Computed values

- monoclinic Zr2SnPtS8 (space group C2/m, monoclinic): r²SCAN+D3(BJ) cell volume per atom 21.9 Å³/atom
- rosiaite-type CaSb2O6: r2SCAN cell volume per atom 13.4 Å³/atom; vs experimental value: volume = 13.27 Å³/atom (294 K, diffraction)
- cubic ZrPtSi (space group F-43m, cubic): PET-OMat-S+D3(BJ) (machine-learned potential) cell volume per atom 18.6 Å³/atom; vs experimental value: ZrPtSi (Pnma): volume = 16.17 Å³/atom (295 K, diffraction)
- Si-I: PBE cell volume per atom 20.4 Å³/atom; vs experimental value: volume = 20.02 Å³/atom (300 K, diffraction)
- rhombohedral Hg2Zn8SeS5Te4 (space group R3m, rhombohedral): PBEsol (remark: doubtful: the k-mesh, or the interpolation on it, may be too coarse) cell volume per atom 24.3 Å³/atom
- body-centered cubic K: PBE cell volume per atom 64.3 Å³/atom; vs experimental value: volume = 71.77 Å³/atom (66 K, diffraction)
- spinel CdAl2S4 (space group Fd-3m): r2SCAN cell volume per atom 19.5 Å³/atom; vs experimental value: CdAl2S4 (I-4): volume = 22.82 Å³/atom (diffraction)
- rhombohedral MoO3 (space group R-3m, rhombohedral): PET-OMAD-S (machine-learned potential) cell volume per atom 13.6 Å³/atom; vs experimental value: MoO3 (Pnma): volume = 12.69 Å³/atom (diffraction)
- tetragonal RuPb2 (space group P4_2/mnm, tetragonal): PBEsol cell volume per atom 25.5 Å³/atom
- monoclinic Cr2VAs2I2 (space group C2/m, monoclinic): SevenNet-l3i5 (machine-learned potential) cell volume per atom 23.8 Å³/atom
- rhombohedral K2Al2ZrO6 (space group R-3m, rhombohedral): MACE-MPA-0 (machine-learned potential) cell volume per atom 16.4 Å³/atom
- Si9C (space group R3m): PBEsol cell volume per atom 18.1 Å³/atom